Calculated properties

cubic TlSrSn2O6 (Fm-3m, cubic)
functional: r²SCAN+rVV10
mean atomic volume: 13.3 Å³/atom

triclinic La7Mo7O30 (P-1, triclinic)
functional: r²SCAN+U
remark: without scattering by spins
lattice thermal conductivity along the a axis at 300 K from the Boltzmann transport equation with r2SCAN+U: 2.13 W/m·K
lattice contribution to the thermal conductivity along b at 300 K (Peierls–Boltzmann equation, r2SCAN with a Hubbard U correction): 1.85 W/m·K
κ_ph ∥ c (300 K, BTE, r2SCAN with Hubbard U): 1.79 W/m·K
lattice thermal conductivity along the most conductive direction at 300 K (BTE, r2SCAN+U): 2.13 W/m·K
average lattice thermal conductivity of the isotopically pure crystal at 300 K (BTE, r2SCAN+U): 1.88 W/m·K

monoclinic OsIrGeAs3 (Pm, monoclinic)
functional: HSE06 hybrid DFT
calculated band-gap energy: 0.43 eV

Y4ON3 (Pm-3m)
functional: r2SCAN meta-GGA
reflectance difference between polarizations at 555 nm: 0 points

monoclinic BaPdP2O7 (C2/c, monoclinic)
functional: r²SCAN+rVV10
mean atomic volume: 14.1 Å³/atom

monoclinic CsTl3Sn4S6 (P21, monoclinic), temperature: 300
functional: r²SCAN+rVV10
κ_ph ∥ c (300 K, BTE, r2SCAN): 0.55 W/m·K

KMg2BiSe (P21/c), (102) surface
functional: r²SCAN+rVV10
surface energy σ: 0.50 J m-2

MgAl3SiP5 (C2221)
functional: r²SCAN+rVV10
elastic shear modulus: 46 GPa
Young's modulus: 117 GPa

tetragonal LaMg12(110) surface (I4/mmm, tetragonal)
functional: r2SCAN meta-GGA
surface energy σ: 0.93 J m-2

tetragonal Ir2B (P42/mnm, tetragonal)
functional: time-dependent r²SCAN
main peak position of the TDDFT energy-loss function: 30.1 eV

Zr4O5N2 (Cc)
functional: r2SCAN meta-GGA
total magnetic moment per atom: 0.00 μB/atom

Nb12CdSb3 (Fm-3)
functional: r2SCAN meta-GGA
calculated density: 8.95 g cm⁻³
E_compound − E_competing phases: 61 meV/atom
cohesion energy: 5.58 eV/atom
electronic density of states at the Fermi level N(E_F): 1.29 per eV per atom

CsPrZnS3 (Cmcm)
functional: r²SCAN+rVV10
elastic shear modulus: 17.2 GPa
Young's modulus: 43.3 GPa

tetragonal La2O2Se (I4/mmm, tetragonal)
functional: r2SCAN meta-GGA
mean atomic volume: 20.7 Å³/atom
expt.: La2O2Se (P-3m1): volume = 20.44 Å³/atom (diffraction)

Zn4SiO6 (I-4), carriers: electrons
functional: PBEsol, with the gap widened to HSE06's
ion-clamped dielectric constant (E_g increased to the HSE06 value): 3.5
static dielectric constant ε_0 with a scissor correction to the HSE06 gap: 10.7

tetragonal LiScF4 (I41/a, tetragonal), temperature: 300, mass of: Sc, mass: 88.9
functional: Boltzmann equation in the hybrid HSE06, with Sc's mass set to 88.9
average κ_L at 300 K (HSE06 BTE, one element's mass modified): 3.72 W/m·K
κ_L along the highest-κ_L direction with one element's mass modified (BTE, HSE06, 300 K): 3.72 W/m·K
lowest directional κ_L at 300 K from the HSE06 phonon Boltzmann transport equation with one element's mass modified: 3.72 W/m·K
κ_ph along the most conductive direction divided by κ_ph along the least conductive at 300 K (Peierls–Boltzmann equation, HSE06, one element's mass artificially changed): 1.00
mean lattice thermal conductivity κ_l at 300 K from HSE06 Boltzmann transport, with all elements monoisotopic and one assigned a different mass: 3.73 W/m·K
mean relative phonon linewidth at 300 K (BTE, HSE06, one element's mass changed): 4.01 %

BaMgBi2 (I4/mmm)
functional: r²SCAN+rVV10
formation energy per atom: -0.82 eV/atom

Y2Zr2O7 (Ama2)
functional: DD-r²SCANH with spin-orbit coupling
calculated band-gap energy: 6.11 eV

rhombohedral ZnSnF6 (R-3, rhombohedral)
functional: r2SCAN meta-GGA
formation energy per atom: -2.69 eV/atom

NaLi11P4 (P3m1)
functional: r²SCAN+rVV10, quasi-harmonic to first order
α_V B_T (300 K, r²SCAN): 2.76 MPa/K
average Grüneisen parameter at 300 K (r2SCAN): 1.23
r2SCAN-calculated average linear thermal expansivity at T = 300 K: 24.7 10⁻⁶/K

AgInS2 (P-4m2)
functional: HSE06 hybrid DFT
calculated minimum direct band gap: 1.31 eV
expt.: AgInS2 (chalcopyrite, I-42d): band gap = 1.9 eV (298 K, low-temperature form)

hexagonal CaIr6Si4 (P-6m2, hexagonal)
functional: r2SCAN meta-GGA
total magnetic moment per atom: 0.00 μB/atom

hexagonal Ti3Ru3As2P (P-62m, hexagonal)
functional: r²SCAN+rVV10
total magnetic moment per atom: 0.00 μB/atom

tetragonal ordered MgBe4Se4.5S0.5 (P-4m2, tetragonal)
functional: r²SCAN+rVV10
formation energy per atom: -1.04 eV/atom

orthorhombic ordered Ga0.75Al0.25P (Pmn21, orthorhombic)
functional: HSEsol
calculated band-gap energy: 2.07 eV

tetragonal Mg2HgTe3 (I-4m2, tetragonal)
functional: r²SCAN+rVV10
elastic shear modulus: 13 GPa
Young's modulus: 35 GPa

orthorhombic In(SeO3)Cl (Pnma, orthorhombic)
functional: r²SCAN+rVV10
formation energy per atom: -1.28 eV/atom

triclinic ZnMoO4, temperature: 300
functional: r2SCAN meta-GGA
κ_ph ∥ c (300 K, BTE, r2SCAN): 1.22 W/m·K

B3 AgCl, non-spin-polarized
functional: r2SCAN meta-GGA
mean atomic volume: 26.9 Å³/atom
expt.: AgCl (Fm-3m): volume = 21.33 Å³/atom (diffraction)

tetragonal BaPtSi3 (I4mm, tetragonal)
functional: Eliashberg theory (on r²SCAN's linear response, with PBEsol's spin-orbit correction)
ξ_0 (clean limit, r2SCAN + any SOC correction): 292 nm
λ⟨ω²⟩ (r2SCAN, with any SOC correction): 356 meV²
logarithmic average phonon frequency ω_log in r2SCAN, including any spin-orbit correction: 21.4 meV

monoclinic ordered Rb1.5K0.5LiYOF5(11-1) surface (C2/c, monoclinic)
functional: r²SCAN+rVV10
surface energy σ: 0.47 J m-2

orthorhombic Y3AlPo6 (Cmc21, orthorhombic)
functional: HSE06 hybrid DFT
calculated band-gap energy: 1.37 eV